{"formula": "Ag3PS4", "sg": "Pmn21", "case": "Nb substituting for Ag (site 1 of 2), 1 in 12", "experiment": "undoped Ag3PS4 (Pmn21): optical gap 2.43 eV (at room temperature, by diffuse reflectance)", "xc": "r²SCAN+D3(BJ)", "calculated widest gap near the Fermi level [eV]": 0.727, "calculated gap between filled and empty levels [eV]": 0.727}
{"formula": "WCl2Br2", "sg": "#71", "case": "neutral V_Br center (site 1 of 2), 30-atom simulation cell", "xc": "HSE06", "remark": "doubtful", "calculated widest gap near the Fermi level [eV]": 0.709, "net spin moment of the cell [μB]": 1, "largest spin moment on one atom [μB]": 0.128}
{"formula": "AuCrF6", "sg": "#148", "xc": "r²SCAN", "calculated widest gap near the Fermi level [eV]": 2.302, "calculated gap between filled and empty levels [eV]": 0.673}
{"formula": "double perovskite La2MgGeO6", "case": "Ag_Mg center, on 1 of 4 sublattice sites", "xc": "DSH", "calculated widest gap near the Fermi level [eV]": 3.234, "calculated gap between filled and empty levels [eV]": 3.080, "net spin moment of the cell [μB]": 1, "largest spin moment on one atom [μB]": 0.610}
{"formula": "Sn4Cu3CaO12", "sg": "#204", "case": "N_O center, on 1 of 24 sublattice sites", "xc": "r²SCAN+D3(BJ)", "calculated widest gap near the Fermi level [eV]": 0.633, "calculated gap between filled and empty levels [eV]": 0.633}
{"formula": "Ag2FeSnS4", "sg": "Fmm2", "case": "Al substituting for Sn, 1 in 4", "xc": "r²SCAN", "calculated widest gap near the Fermi level [eV]": 0.334, "calculated gap between filled and empty levels [eV]": 0.000}
{"formula": "high-temperature Ru2Ge3", "case": "S_Ge center (5-fold site), on 1 of 24 sublattice sites", "experiment": "undoped Ru2Ge3 (high-temperature, P-4c2): band gap 0.34 eV (thermal gap)", "xc": "DSH", "calculated widest gap near the Fermi level [eV]": 0.491, "calculated gap between filled and empty levels [eV]": 0.125}
{"formula": "CsCuSe", "sg": "Cmcm", "case": "neutral Se vacancy, 36-atom cell", "xc": "HISS", "calculated widest gap near the Fermi level [eV]": 2.111, "calculated gap between filled and empty levels [eV]": 2.111}
{"formula": "SnSrS2", "sg": "#26", "case": "O_S center (next to 4 Sn and 2 Sr), on 1 of 16 sublattice sites", "xc": "r²SCAN0", "calculated widest gap near the Fermi level [eV]": 1.049, "calculated gap between filled and empty levels [eV]": 1.049}
{"formula": "Sr2TeH2", "sg": "#139", "xc": "N12-SX", "calculated widest gap near the Fermi level [eV]": 2.272, "calculated gap between filled and empty levels [eV]": 2.272}
{"formula": "tilasite (MgCaAsO4F)", "case": "Sb_As center, on 1 of 4 sublattice sites", "xc": "optB88-vdW", "calculated widest gap near the Fermi level [eV]": 3.784, "calculated gap between filled and empty levels [eV]": 3.784}
{"formula": "ZrHfS2Se2", "case": "Te_S center (next to 2 Hf and 1 Zr) in a sheet, on 1 of 12 sublattice sites", "xc": "HISS+SOC", "calculated widest gap near the Fermi level [eV]": 1.660, "calculated gap between filled and empty levels [eV]": 1.660}
{"formula": "cubic zinc peroxide", "case": "Sc_Zn center, on 1 of 16 sublattice sites", "experiment": "ZnO2 (Pa-3): band gap 4.6 eV (nanostructure, optical absorption)", "xc": "HSE06", "calculated widest gap near the Fermi level [eV]": 3.188, "calculated gap between filled and empty levels [eV]": 0.388, "net spin moment of the cell [μB]": 1, "largest spin moment on one atom [μB]": 0.235}
{"formula": "zinc silicate-V", "sg": "#74", "case": "Nb_Si center, on 1 of 4 sublattice sites", "experiment": "undoped Zn2SiO4 (willemite, R-3): band gap 5.4 eV", "xc": "MS-B86bl", "calculated widest gap near the Fermi level [eV]": 2.415, "calculated gap between filled and empty levels [eV]": 0.000}
{"formula": "LuPb2SbO6", "sg": "C2/m", "case": "neutral O interstitial, 30-atom cell", "xc": "TPSSh", "remark": "doubtful: the cell's symmetry or starting geometry may have kept it from a lower structure", "calculated widest gap near the Fermi level [eV]": 1.462, "calculated gap between filled and empty levels [eV]": 0.925, "net spin moment of the cell [μB]": 2, "largest spin moment on one atom [μB]": 0.983}
{"formula": "HfSiC2", "sg": "#156", "case": "neutral Si_Hf center (site 3 of 4), 48-atom simulation cell", "xc": "LDA", "calculated widest gap near the Fermi level [eV]": 0.834, "calculated gap between filled and empty levels [eV]": 0.834}
{"formula": "ζ-niobia", "case": "La_Nb center, on 1 of 8 sublattice sites", "experiment": "Nb2O5 (phase not stated): band gap 3.4 eV (n-type)", "xc": "r²SCAN", "remark": "doubtful", "calculated widest gap near the Fermi level [eV]": 1.227}
{"formula": "Al2PAs", "sg": "#5", "case": "neutral V_P center (site 1 of 3), 36-atom simulation cell", "xc": "r²SCAN", "calculated widest gap near the Fermi level [eV]": 0.550, "calculated gap between filled and empty levels [eV]": 0.000}
{"formula": "Sn4ZrS2Se8", "sg": "#156", "case": "Te_Se center (site 5 of 8), on 1 of 24 sublattice sites", "xc": "mTASK", "calculated widest gap near the Fermi level [eV]": 1.057, "calculated gap between filled and empty levels [eV]": 1.057}
{"formula": "ferroelectric LiTaO3", "sg": "R3c", "case": "Fe substituting for Li, 1 in 8", "experiment": "undoped LiTaO3 (R3c): band gap 4.53 eV (powder, diffuse reflectance)", "xc": "LAK", "calculated widest gap near the Fermi level [eV]": 1.684, "calculated gap between filled and empty levels [eV]": 0.000}
{"formula": "LaBrI2", "case": "Se_Br center in a sheet, on 1 of 8 sublattice sites", "xc": "SCAN+rVV10", "calculated widest gap near the Fermi level [eV]": 1.935, "calculated gap between filled and empty levels [eV]": 0.965}
{"formula": "MgCdO2", "sg": "I-42d", "case": "neutral Mg vacancy, 32-atom cell", "xc": "HSE06", "calculated widest gap near the Fermi level [eV]": 1.107, "calculated gap between filled and empty levels [eV]": 1.107, "net spin moment of the cell [μB]": 2, "largest spin moment on one atom [μB]": 0.482}
{"formula": "NbOBrI2", "sg": "C2", "case": "Sn substituting for Nb, 16.7% Sn", "xc": "r²SCAN+rVV10", "calculated widest gap near the Fermi level [eV]": 0.958, "calculated gap between filled and empty levels [eV]": 0.000}
{"formula": "LaHCl2", "sg": "#160", "case": "neutral V_H center, 28-atom simulation cell", "xc": "HISS", "calculated widest gap near the Fermi level [eV]": 3.799, "calculated gap between filled and empty levels [eV]": 1.776, "net spin moment of the cell [μB]": 1, "largest spin moment on one atom [μB]": 0.066}
{"formula": "Rb2AgBiCl6 (rubidium silver bismuth chloride)", "sg": "#87", "case": "S_Cl center (4-fold site), on 1 of 18 sublattice sites", "xc": "HSE06", "remark": "doubtful: the run may have ended in a false, metastable or unconverged electronic or spin state", "calculated widest gap near the Fermi level [eV]": 2.554}
{"formula": "Na2SVO4F3", "sg": "#2", "xc": "HSE06", "remark": "doubtful", "calculated widest gap near the Fermi level [eV]": 3.325}
{"formula": "CuYSe2", "sg": "#14", "case": "La_Y center, on 1 of 8 sublattice sites", "xc": "vdW-DF-C09", "calculated widest gap near the Fermi level [eV]": 0.935, "calculated gap between filled and empty levels [eV]": 0.935}
{"formula": "Al6P5Sb", "sg": "#156", "xc": "HSE06", "calculated widest gap near the Fermi level [eV]": 0.508, "calculated gap between filled and empty levels [eV]": 0.508}
{"formula": "Mo2SeTe3", "sg": "#1", "xc": "M05-2X", "calculated widest gap near the Fermi level [eV]": 3.260, "calculated gap between filled and empty levels [eV]": 3.260}
{"formula": "PdMg2O4", "sg": "#65", "case": "Pt_Pd center, on 1 of 4 sublattice sites", "xc": "r²SCANh", "calculated widest gap near the Fermi level [eV]": 2.764, "calculated gap between filled and empty levels [eV]": 2.764}
{"formula": "AlFeBi2O6", "sg": "#148", "case": "neutral Fe_Bi center, 40-atom simulation cell", "xc": "r²SCAN", "remark": "not the ground state", "calculated widest gap near the Fermi level [eV]": 1.318, "calculated gap between filled and empty levels [eV]": 1.318}
{"formula": "SiO2 (silicon dioxide)", "sg": "#1", "case": "Nb_Si center (site 2 of 4), dopant: Nb, 12.5%", "experiment": "undoped SiO2 (phase not stated): band gap 9.0 eV (indirect)", "xc": "DD-RSH-CAM", "remark": "doubtful", "calculated widest gap near the Fermi level [eV]": 6.820}